Calculated properties

ordered Sb$_{2}$Se$_{1.5}$Te$_{1.5}$ (C2/m), nanosheet, 2 layers by HSE06@PBE => theoretical band gap 0.55 eV; vs lab value: bulk Sb2Se1.5Te1.5 (alloy): optical gap = 0.09 eV (optical properties)
bcc In(110), 5.4 Å film by optB88-vdW => theoretical band gap 0.00 eV; vs lab value: bulk In (phase not stated): band gap = 0 eV (a metal, no gap)
monoclinic LaTaO$_{4}$ by GGA-PBE => theoretical band gap 3.56 eV
CrI$_{3}$, nanosheet by HSE => theoretical band gap 2.03 eV
WZ AlAs(11$\bar{2}$0), 8.0 Å film by HSE => theoretical band gap 2.35 eV; vs lab value: bulk AlAs (phase not stated): band gap = 2.2 eV (at 0 or 4 K)
MgSnN2 (R3m) by HSE => theoretical band gap 0.62 eV; vs lab value: MgSnN2 (alloy, Fm-3m): band gap = 2.3 eV
ordered Ga$_{0.75}$Al$_{0.25}$N (Pm) by r²SCAN => theoretical band gap 2.88 eV; vs lab value: Ga0.75Al0.25N (alloy, amorphous): optical gap = 4.1 eV (film, from transmission cutoff near 300 nm, UV-visible transmission)
monoclinic AlNbO$_{4}$(001) (C2/m), 6.2 Å film by GGA-PBEsol => theoretical band gap 3.75 eV
Li$_{4}$Ti$_{2}$SiGeO$_{10}$ (P$\bar{4}$m2) by r²SCAN => theoretical band gap 3.99 eV
Cs2FI (P4/mbm), (100) surface, 17.4 Å film by HSE => theoretical band gap 3.16 eV
α-CsReO$_{4}$(001), 11.0 Å film by HSE06@PBE => theoretical band gap 5.88 eV
IrNiGaBi(100) (Pmn2$_{1}$), 3.9 Å film by GGA-PBEsol => theoretical band gap 0.00 eV
CoPd$_{3}$Si$_{8}$ (Pmmm) by r²SCAN => theoretical band gap 0.00 eV
ordered In$_{0.4}$Ga$_{0.6}$As(010) (Cm), 8.2 Å film by GGA-PBEsol => theoretical band gap 0.97 eV; vs lab value: In0.4Ga0.6As (alloy, F-43m): band gap = 0.9 eV (polycrystal, direct, n-type, extrapolated to 0 K, optical absorption)
B$_{3}$PN$_{2}$, nanosheet by DFT-LDA => theoretical band gap 1.94 eV
2H-MoTe$_{2}$ by HSE06@PBE => theoretical band gap 1.09 eV; vs lab value: band gap = 0.83 eV (2H hexagonal)